DFT results

Within DFT-PBE, LaPdSn (Pnma) is found to have a crystal density of 8.12 g/cm3, a formation energy with respect to competing phases of 23 meV atom⁻¹, a crystal binding energy relative to isolated atoms of 4.62 eV/atom and a density of states at the Fermi energy of 0.87 per eV per atom.

Within DFT (r2SCAN), NaBaSeF (No. 129) is found to have a mean atomic volume of 24.3 Å^3/atom.

Within DFT (r2SCAN), barium manganese silicide (BaMnSi) (No. 129) is found to have a crystal density of 4.65 g/cm3, a formation energy with respect to competing phases of -30 meV atom⁻¹, a crystal binding energy relative to isolated atoms of 3.73 eV/atom and a density of states at the Fermi energy of 0.14 per eV per atom.

magnesium cadmium manganese telluride (Mg₂CdMnTe₄) (No. 62) was studied in r²SCAN+rVV10, where its net spin moment equals 0.00 μ_B/atom.

potassium arsenite (KAsO₂) (No. 46) was studied in the learned potential PET-MAD, at its own relaxed structure and not DFT's, where its volume of the structure optimised with an ML potential alone equals 18.95 Å^3/atom, its MLIP formation energy of the MLIP-relaxed structure equals -1.557 eV/atom and its distance to the convex hull for the structure optimised solely with a machine-learnt potential equals 113 meV atom⁻¹.

Experimentally, Cu3SbS4 (I-42m) has a volume of 19.55 Å³/atom (diffraction). famatinite Cu₃SbS₄ was studied in HSEsol, where its mean atomic volume equals 19.0 Å^3/atom.

ZrBrCl (No. 11) was studied in r²SCAN+rVV10, where its mean atomic volume equals 24.7 Å^3/atom.

sodium lithium oxide (NaLi₅O₃) (No. 44) was studied in DFT (r2SCAN), where its formation energy from the elements equals -1.82 eV/atom.

Within r²SCAN+U, Na₃Fe₂SbO₆ (No. 12) is found to have a crystal density of 4.84 g/cm3 and a formation energy with respect to competing phases of -24 meV atom⁻¹.

As measured, H6Si2O7 (phase not stated) has a formation enthalpy of -611.2 kcal/mol (298 K). Si2O3(OH)2·2H2O (Cc) was studied in r²SCAN+rVV10, where its formation energy from the elements equals -1.83 eV/atom.

Within optB86b-vdW, thallium silver sulfide (TlAgS) (No. 62) is found to have a crystal density of 8.07 g/cm3.

intermetallic Fe₇Co (No. 229) was studied in DFT (r2SCAN), where its net spin moment equals 2.52 μ_B/atom.

Within DFT (r2SCAN), Ta₇Fe₄Si₂C₇ (No. 139) is found to have a crystal density of 11.94 g/cm3, a formation energy with respect to competing phases of 38 meV atom⁻¹, a crystal binding energy relative to isolated atoms of 7.36 eV/atom and a density of states at the Fermi energy of 0.36 per eV per atom.

Measurements on TaBO4 (behierite, I41/amd) find a density of 7.86 g/cm³. Within r²SCAN+rVV10, tantalum borate (TaBO₄) (No. 88) is found to have a crystal density of 8.76 g/cm3, a formation energy with respect to competing phases of 194 meV atom⁻¹ and a crystal binding energy relative to isolated atoms of 7.14 eV/atom.

Within DFT (r2SCAN), Na₂FeNS (No. 24) is found to have a mean atomic volume of 16.2 Å^3/atom.

Measurements on LiBaF3 (Pm-3m) find a band gap of 9.8 eV. lithium barium fluoride (LiBaF₃) (No. 221) was studied in an optimally tuned hybrid with spin-orbit coupling, where its calculated band gap equals 11.33 eV.